Calculated properties

Within r²SCANh, SrTe [P63/mmc] is found to have a calculated smallest direct gap of 3.041 eV. In the lab, SrTe (Fm-3m) shows a smallest direct gap of 3.6 eV (optical spectroscopy).

Within HSE06 hybrid DFT, InAl2P3 [P3m1] (biaxially strained by +1% in the (0001) plane, cell otherwise fixed) is found to have a calculated smallest direct gap of 2.675 eV.

Within PBEsol+D3(BJ), CaAg2Te2 [P-3m1] is found to have a calculated smallest direct gap of 1.206 eV.

In4Al2AsPSb4 [C2] (at 1 gigapascals) was studied in GGA-PBEsol (remark: doubtful: the gap is so narrow that the bands may be crossed or inverted), where its calculated smallest direct gap equals 0.127 eV.

Within optB88-vdW, thortveitite-type Sc2Ge2O7 [C2/m] (+1.5% biaxial strain in the (100) plane) is found to have a calculated smallest direct gap of 4.123 eV.

CuPN2 [I-42d] (+0.75% uniaxial strain along [110]) was studied in r2SCAN meta-GGA, where its calculated smallest direct gap equals 2.415 eV.

A-lanthanum oxide ([0001]–[11-20] shear strain: +3.6%) was studied in DD-PBE0, where its calculated smallest direct gap equals 5.833 eV. In the lab, La2O3 (C-form, Ia-3) shows an optical gap of 5.6 eV (film, onset of strong absorption, UV absorption edge).

Within DD-PBE0, BeZn3S2Se2 [Cmm2] is found to have a calculated smallest direct gap of 3.373 eV.

Within HISS+SOC, BeCd3S4 [I-42m] (fixed BeCd3Se4 cell) is found to have a calculated smallest direct gap of 2.680 eV.

Within DFT-LDA, Na2YBiTe3Se [Pm] (+2% biaxial strain parallel to (010)) is found to have a calculated smallest direct gap of 1.415 eV.

Within rVV10, ordered Cs0.25K0.75Cl [Cmmm] (biaxially strained by +4.5% in the (010) plane, cell otherwise fixed) is found to have a calculated smallest direct gap of 4.235 eV.

Within HSE06 hybrid DFT, Rb2SrCd2S4 [C2/m] (+2% biaxial strain parallel to (001)) is found to have a calculated smallest direct gap of 2.659 eV.